First-principles data

Formula; Space group; Case; Theory; Volume [Å³ per atom]; measured
tetragonal Ba2TcS4; I4/mmm; -; SevenNet-l3i5 (machine-learned potential); 25.3; -
Hg5BeS3Se3; P3m1; -; r²SCAN; 25.8; -
orthorhombic Ta3W2Mo3; Pmmm; -1% biaxial strain in the (001) plane; r²SCAN; 16.3; -
LaAgF4; P4/mmm; -; HSE06; 16.3; -
monoclinic Pd5NiGe4; Pm; -; HSE06; 15.4; -
tetragonal Cs2InF5; P4/mmm; -0.75% biaxial strain in the (001) plane; SevenNet-0 (machine-learned potential); 24.7; -
trigonal RaMgAsH; P3m1; -; SCAN+rVV10; 23.6; -
orthorhombic AgF2; Cmce; +1.5% biaxial strain in the (010) plane; HSE06+D3(BJ); 14.8; unstrained AgF2 (Pbca): volume 13.80 Å³/atom (diffraction)
cubic MoPd; Pm-3m; -; GGA-PBEsol; 15.2; -
monoclinic TiAu6In; C2/m; -; optPBE-vdW; 18.4; -
rhombohedral Hg4PbSe2Te3; R3m; -; GGA-PBEsol; 34.3; -
trigonal LuInPbCl6; P312; -; r²SCAN; 32.8; -
tetragonal Ba2SrHf3O9; P4/mmm; -; GGA-PBEsol; 14.1; -
Y3O; P6322; -; optPBE-vdW; 23.4; -
rhombohedral Zn3In2Se6; R3; +0.75% uniaxial strain along [11-20]; HSE06; 26.1; -
orthorhombic RuCrP2; Pmc2_1; -; GGA-PBEsol; 12.4; -
CdSe; P63/mmc; -; WC; 22.7; CdSe (P63mc): volume 28.05 Å³/atom (diffraction)
rhombohedral BaMgSeSO8; R3; -; GGA-PBEsol; 13.1; -
cubic CsTlRuF6; F-43m; -; r²SCAN; 18.8; -
tetragonal LaCo2Ge2; I4/mmm; -; PBEsol+U; 16.5; -
Cu2C2N2SeO; P3m1; -; r²SCAN; 17.1; -
trigonal Sc2GaF9; P-3m1; -3.6% uniaxial strain along [0001]; HSE06; 15.3; -
trigonal Zr2O; P-3m1; -; HSE06; 15.9; -
Cd2Hg4Se3S3; P1; -; GGA-PBEsol; 26.9; -